* cesium rubidium lithium phosphide (CsRbLi4P2) in Pmm2, no. 25: PET-MAD-S 1.6+D3(BJ) (machine-learned potential) incompressibility 23 GPa
* indium gallium aluminum antimonide (InGaAl2Sb4) in I-4, no. 82: LDA electron effective mass m* 0.03 m_0
* tantalum phosphide (Ta2P3) in P-6m2, no. 187: vdW-DF volume per atom 18 Å³ per atom
* intermetallic SrAuBi in F-43m, no. 216: MACE-MPA-0 (machine-learned potential) volume per atom 31 Å³ per atom [observed: SrAuBi (P63/mmc): volume 28.80 Å³/atom (diffraction)]